First-principles data

compound  space group  case  theory  remark  result  experiment
InGa2Sb2As  Cm, #8  -  DFT-PBEsol  -  volume per atom 28.4 Å³ per atom  -
Cd3ZnSeTe3  R3m, #160  at a pressure of 1 GPa  DFT-PBEsol  -  electron effective mass m* 0.06 m₀  -
altaite (PbTe)  -  -1.5% biaxial strain parallel to (110), zero out-of-plane strain  DFT-PBE  doubtful  average high-frequency dielectric constant 28.31; n_∞ (orientational average) 5.321  unstrained PbTe (Fm-3m): electronic permittivity = 32, refractive index = 5.5 (infrared, over 3.5-40 um)
Zn5STe4  R3m  -  PET-MAD-S 1.6 (machine-learned potential)  -  bulk modulus B_0 51 GPa  -
GeS  F-43m, #216  -  PET-OMAD-S (machine-learned potential)  doubtful: it includes the strain energy of another functional's geometry  ΔH_f 0.06 eV atom⁻¹  GeS (Pnma): formation enthalpy = -69 kJ/mol (298 K)
CrSi2  P6_422, #181  -  PET-OMat-S+D3(BJ) (machine-learned potential)  -  softest optical mode frequency at q = 0 (negative if unstable) 216.4 cm^-1  -
Hf2NbN3  P-3m1, #164  -  DFT-PBE  -  volumetric mass density 11.96 g cm⁻³; mean nearest-neighbour distance 2.232 Å; cell parameter a 3.187 Å; lattice constant c 7.764 Å; mean distance between the niobium site and the 6 closest atoms 2.257 Å  -
orthorhombic BaF2  Pnma  -  DFT-PBEsol  -  volumetric mass density 5.561 g cm⁻³; mean nearest-neighbour distance 2.606 Å; cell parameter a 6.643 Å; lattice parameter b 4.013 Å; lattice constant c 7.856 Å; d_avg (F site to first-shell neighbours) 2.881 Å  density = 5.409 g/cm³ (orthorhombic)
cubic CoZrF6  -  -  DFT (LDA)  -  volume per atom 15.5 Å³ per atom  volume = 15.93 Å³/atom (diffraction)
MgCdTe2  P-4m2  -  PET-OMAD-S (machine-learned potential)  -  ΔH_f -0.60 eV atom⁻¹  -
WO3  P4/nmm  -3% biaxial strain in the (110) plane  MACE-MPA-0 (machine-learned potential)  -  volume per atom 13.7 Å³ per atom  unstrained WO3 (P4/nmm): volume = 13.83 Å³/atom (diffraction)
WMo6C7  P-6m2, #187  -  rev-vdW-DF2  -  density of states N(E) averaged over approximately E_F ± 0.4 eV 0.217 states/eV per atom  -
HfVO4  P4/mmm, #123  -  DFT (r2SCAN)  -  volume per atom 9.8 Å³ per atom  -
CuAu-ordered CuInTe2  -  -  rev-vdW-DF2  -  volume per atom 31.4 Å³ per atom  CuInTe2 (I-42d): volume = 29.33 Å³/atom (diffraction)
SrZrO3  P4/mbm, #127  -  DFT (LDA)  -  volume per atom 13.5 Å³ per atom  SrZrO3 (Pnma): volume = 13.79 Å³/atom (diffraction)
LiBeP  P4/nmm  +1.5% biaxial strain in the (001) plane  GW (G₀W₀@LDA)  -  calculated minimum direct energy gap 2.437 eV  -
Gd2Ga3Ge4  Cmce  -  PBE+U  -  ΔH_f -0.37 eV atom⁻¹  -
Ta3CB2  Amm2, #38  -  DFT (r2SCAN)  -  density of states N(E) averaged over approximately E_F ± 0.4 eV 0.360 states/eV per atom  -
ScInAlGaN4  Imma, #74  ε_biax = +0.8% in the (010) plane  PET-OMat-S (machine-learned potential)  -  energy difference ΔE with respect to the unstrained lattice 1.717 meV/atom; mean in-plane normal stress in the tension-positive convention 3.239 GPa  -
δ′-Ti2N  I4_1/amd, #141  ε_biax = +1.5% in the (001) plane  DFT-PBE  -  cell parameter a 4.211 Å; lattice constant c 8.792 Å; volumetric mass density 4.676 g cm⁻³; mean nearest-neighbour distance 2.040 Å; shortest bond length from Ti to its first coordination sphere 2.040 Å; largest Ti–ligand distance in the first coordination shell 2.111 Å  unstrained Ti2N (P42/mnm): density = 4.913 g/cm³ (X-ray density); unstrained Ti2N (delta', ThSi2 type, I41/amd): a = 4.198, c = 8.591 Å (298 K, composition about 38 at.% N)
In2GaAs3  I-4m2  -  r2SCAN0  -  calculated band gap 1.04 eV  -
β-GeTe  -  -  DFT-PBEsol  -  polycrystalline shear modulus in the Voigt-Reuss-Hill approximation 46.40 GPa; Young's modulus (Voigt–Reuss–Hill average) 109.4 GPa; C11 174.6 GPa; C12 -1.98 GPa; C44 29.25 GPa  GeTe (R3m): shear modulus = 23.4 GPa (ultrasonic pulse-echo time of flight); GeTe (rhombohedral, R3m): Young's modulus = 58.5 GPa (ceramic, 300 K, derived from ultrasonic sound velocities)
Pd3Li  Pm-3m, #221  -  DFT-PBEsol  -  calculated band gap 0.00 eV  -
beta-MnSe  -  -  DFT-PBEsol  not the ground state  net spin moment 2.44 μB per atom  -